Computed values

rhombohedral GaBP₂ (R3m), substitutional In on the Ga site (In_Ga), 1 out of 7 | r²SCAN (remark: doubtful) | theoretical widest gap near the Fermi level 0.648 eV | theoretical gap between filled and empty levels 0.648 eV
α-quartz silica, substitutional B on the Si site (B_Si), 1 out of 9 | r²SCAN | theoretical widest gap near the Fermi level 6.177 eV | theoretical gap between filled and empty levels 0.109 eV [lab value: undoped SiO2 (α-quartz, P3121): band gap = 8.9 eV]
bct C (I4/mmm), P substituting for C, 1 in 32 | GGA-PBEsol | theoretical widest gap near the Fermi level 1.768 eV | theoretical gap between filled and empty levels 0.000 eV [lab value: undoped C (phase not stated): band gap = 5.47 eV (300 K)]
calcite-type iron borate, neutral B on the Fe site (B_Fe), periodic cell with 40 atoms | GGA-PBEsol | theoretical widest gap near the Fermi level 0.713 eV | theoretical gap between filled and empty levels 0.713 eV
trigonal ZnMg₅O₆ (P31m) | GGA-PBE | theoretical widest gap near the Fermi level 2.950 eV | theoretical gap between filled and empty levels 2.950 eV
monoclinic ZnCd₅S₅Se (P2), substitutional Sb on the S site (Sb_S) (site 2 of 3), 1 out of 10 | r²SCAN | theoretical widest gap near the Fermi level 0.567 eV | theoretical gap between filled and empty levels 0.000 eV
CuPt-ordered AlGaAs₂, neutral Ga on the As site (Ga_As) (next to 1 Al and 3 Ga), periodic cell with 64 atoms | GGA-PBE (remark: doubtful: the moment doesn't fit the electron count, so bands are partly filled on this k-mesh) | theoretical widest gap near the Fermi level 0.366 eV | theoretical gap between filled and empty levels 0.000 eV
trigonal Zn₂CdMg₃O₆ (P3m1), neutral Zn vacancy (V_Zn) (site 2 of 2), periodic cell with 36 atoms | GGA-PBE (remark: doubtful: the moment doesn't fit the electron count, so bands are partly filled on this k-mesh) | theoretical widest gap near the Fermi level 1.318 eV | theoretical gap between filled and empty levels 0.000 eV
monoclinic Al₂GeSiO₇ (Cm) | HSE06@PBE | theoretical widest gap near the Fermi level 5.704 eV | theoretical gap between filled and empty levels 5.704 eV
TiP2S6 (Fdd2), neutral S vacancy (site 2 of 3), 36-atom cell | HSEsol | theoretical widest gap near the Fermi level 1.954 eV | theoretical gap between filled and empty levels 1.954 eV
orthorhombic bismuth selenoiodide (BiSeI) (Pnma), neutral native Se interstitial (Seᵢ), periodic cell with 24 atoms | HSE06@PBE | theoretical widest gap near the Fermi level 1.549 eV | theoretical gap between filled and empty levels 1.549 eV [lab value: undoped BiSeI (Pnma): optical gap = 1.28 eV (optical absorption)]
Pb3Ti2SnO9 (P4mm) | HSE | theoretical widest gap near the Fermi level 2.910 eV | theoretical gap between filled and empty levels 2.910 eV
tetragonal AlGaCu₂Se₄ (I-4), neutral native Se interstitial (Seᵢ), periodic cell with 40 atoms | PBE0 | theoretical widest gap near the Fermi level 2.533 eV | theoretical gap between filled and empty levels 2.533 eV [lab value: undoped CuAl0.5Ga0.5Se2 (alloy): band gap = 2.21 eV (single crystal, 10 K, from A exciton series, wavelength-modulated reflectivity)]
monoclinic SnCdSi₂O₆ (C2/c) | HSE06@PBE | theoretical widest gap near the Fermi level 4.131 eV | theoretical gap between filled and empty levels 4.131 eV
Al5PAs4 (R3m) | HSE | theoretical widest gap near the Fermi level 2.078 eV | theoretical gap between filled and empty levels 2.078 eV
orthorhombic InAgAsCl (I2₁2₁2₁) | MS2 | theoretical widest gap near the Fermi level 0.382 eV | theoretical gap between filled and empty levels 0.382 eV
orthorhombic MoWSe₄ (Pmma), neutral Mo on the W site (Mo_W), periodic cell with 24 atoms | r²SCAN | theoretical widest gap near the Fermi level 0.878 eV | theoretical gap between filled and empty levels 0.878 eV [lab value: Mo0.5W0.5Se2 (monolayer, P63/mmc): optical gap = 1.65 eV (monolayer, 12 K, photoluminescence)]
orthorhombic BaSi2 (Pnma), neutral Si vacancy (site 3 of 3), 24-atom cell | GGA-PBE | theoretical widest gap near the Fermi level 0.307 eV | theoretical gap between filled and empty levels 0.151 eV [lab value: undoped BaSi2 (Pnma): band gap = 1.24 eV (diffuse reflectance)]
orthorhombic GaInAsP (Pmm2), neutral Ga on the As site (Ga_As) (next to 4 Ga), periodic cell with 24 atoms | PBE0 | theoretical widest gap near the Fermi level 0.656 eV | theoretical gap between filled and empty levels 0.000 eV | net spin moment of the cell 0.000 μB | largest spin moment on one atom 0.000 μB
monoclinic MoW₃Se₄Te₄ (Cm), substitutional Sb on the Te site (Sb_Te) (site 1 of 4), 12.5% Sb doping | DFT-LDA | theoretical widest gap near the Fermi level 0.550 eV | theoretical gap between filled and empty levels 0.000 eV
LiCrSSe (R3m) | r²SCAN (remark: doubtful) | theoretical widest gap near the Fermi level 1.358 eV | theoretical gap between filled and empty levels 1.358 eV
rhombohedral indium fluoride (InF₃) (R-3c) | PBEsol+D3 | theoretical widest gap near the Fermi level 3.996 eV | theoretical gap between filled and empty levels 3.996 eV [lab value: band gap = 8.2 eV]
monoclinic Al₆P₄AsSb (Cm) | HSE06@PBE | theoretical widest gap near the Fermi level 1.665 eV | theoretical gap between filled and empty levels 1.665 eV
orthorhombic Zr₃HfO₈ (Pmm2), substitutional vanadium on the Zr site (site 2 of 2), 1 out of 6 | r²SCAN | theoretical widest gap near the Fermi level 1.868 eV | theoretical gap between filled and empty levels 0.649 eV